Computed values

compound	space group	case	method	remark	result	experiment
Co2Ni	Cm	-	vdW-DF-cx	doubtful: it includes the strain energy of another functional's geometry	formation energy from the elements 0.0 eV/atom	-
Pt2Ni2SiGe3	Pm	+1% uniaxial strain along [001], other dimensions held	GGA-PBEsol	-	average nearest-neighbor distance 2.380 Å; shortest Pt nearest-neighbour distance 2.411 Å; maximum distance from Pt to its first-shell neighbors 2.932 Å	-
Pb4SeSnTe4	Imm2	[001] axis strained uniaxially by -1.2%	GGA-PBE	-	cell volume per atom 34 A^3/atom	-
manganese telluride	P63/mmc	at a pressure of 4 GPa	GGA-PBEsol	-	average electron speed at the Fermi level 2.666 10⁵ m/s; maximum site-projected spin moment 3.078 μB	MnTe (P63/mmc): ordered moment = 4.62 μB (for Mn, at 2 K, by neutron diffraction, on a single crystal)
W4S7Se	P3m1	-3% uniaxial strain along [11-20]	HSE06@PBE	-	computed bandgap 1.4 eV	-
Li2MoO6Ti	R3	-	AM05	-	cell volume per atom 11 A^3/atom	-
Li5O5Ta	C2/m	[100] axis strained uniaxially by +1.6%	GGA-PBE	-	cell volume per atom 10 A^3/atom	-
MnTe3Zn2	Imm2	-	DFT-LDA	not the ground state	computed bandgap 0.3 eV	-
Ba2S6VZr	P-3m1	(11-20) in-plane biaxial strain of -0.75%	CHGNet 0.3.0 (machine-learned potential)	-	strain energy 0.441 meV/atom; mean in-plane stress (negative in compression) -0.368 GPa	-
half-Heusler FeSbTa	F-43m	-	GW (G0W0@PBE)	-	computed lowest direct bandgap 1.062 eV	-
CuNiZn2	Pmmm	(010) in-plane biaxial strain of +2.4%	PET-OMat-S (machine-learned potential)	-	cell volume per atom 13 A^3/atom	-
AlGa2InSb4	Cm	-	MACE-MPA-0 (machine-learned potential)	-	bulk modulus B_0 47 GPa	-